compound  space group  system  method  remark  result  experiment
magnesium zinc cadmium telluride (Mg3Zn2CdTe6)  Cm, monoclinic  -  PET-OMat-S (machine-learned potential)  -  mean atomic volume 33 A^3/atom  -
ordered Ga0.25Al0.75N  P-43m, cubic  neutral V_N defect, 32 atoms/cell  HSE06  -  computed largest spacing between adjacent energy levels near the Fermi level 2.651 eV; computed ε(lowest unoccupied) − ε(highest occupied) 0.224 eV; total spin magnetic moment of the cell 1 μ_B; maximum spin magnetic moment on a single atom 0.200 μ_B  Ga0.25Al0.75N (alloy, wurtzite, P63mc): band gap 5.25 eV (film, 300 K, deep-UV photoluminescence)
PdPtGeSi  Pmn21, orthorhombic  (100) surface plane, 7.1 Å thick layer  PBEsol  -  electron work function 4.8 eV  -
rutile SnO2  P42/mnm  (001) surface, 8.1 Å film  PBE  -  electron affinity (EA) 6.0 eV  SnO2 (rutile, P42/mnm): electron affinity 4.5 eV (approximate, from conduction band minimum versus vacuum)
HfTa2O6  P-3m1  (10-10) surface, 12.6 Å film  RPBE  -  electron work function 2.9 eV  -
B2 CoGa  -  (110) surface plane, 12.2 Å thick layer  PBEsol  doubtful: it includes the strain energy of another functional's geometry  E_surf 1.8 J m-2  -
ordered Hf0.5Ti0.5O2  I41md, tetragonal  -  LDA  doubtful: it includes the strain energy of another functional's geometry  ΔH_mix relative to TiO2 (P42/mnm) and HfO2 (P42/mnm) 21.53 meV atom⁻¹  -
SnMg2GeO6  R3, rhombohedral  -  PBEsol  -  mean atomic volume 10 A^3/atom  -
zinc selenide (ZnSe)  -  (110) surface plane, 10.1 Å thick layer  PET-OMAD-S (machine-learned potential)  -  E_surf 0.4 J m-2  surface energy 0.6 J/m² ((110) face, fracture energy, fracture experiments)
magnesium sulfide (MgS2)  R-3m, rhombohedral  (11-20) surface plane, 9.8 Å thick layer  r2SCAN  -  E_vac − E_VBM 5.2 eV  -
ordered Hf0.5Ti0.5N  C2/m, monoclinic  (010) surface plane, 6.1 Å thick layer  r2SCAN  doubtful: it includes the strain energy of another functional's geometry  E_surf 3.0 J m-2  -
Ga3AsN2  Cmc21  neutral F interstitial, 36-atom cell, from the pure elements  PBEsol  -  ΔEf -0.9 eV  -
Ga3PAs2  Imm2, orthorhombic  (010) surface plane, 17.8 Å thick layer  r2SCAN  -  E_surf 0.7 J m-2  -
marcasite-type RuAs2  Pnnm, orthorhombic  neutral O_i defect, 24-atom host supercell, Ru-rich regime  SevenNet-0 (machine-learned potential)  -  ΔEf 0.5 eV  -
ordered Zr0.4Ti0.6N  C2/m, monoclinic  neutral V_N defect (next to 2 Ti and 4 Zr), 30 atoms/cell  r2SCAN  -  average outward relaxation of the first-neighbor shell around the defect 0.039 Å; largest atomic shift in the host crystal 0.061 Å  -
intermetallic Pt3Ga7  Im-3m, cubic  -  r2SCAN+SOC  -  density of states within about 0.4 eV of the Fermi energy 0.234 states/eV per atom  -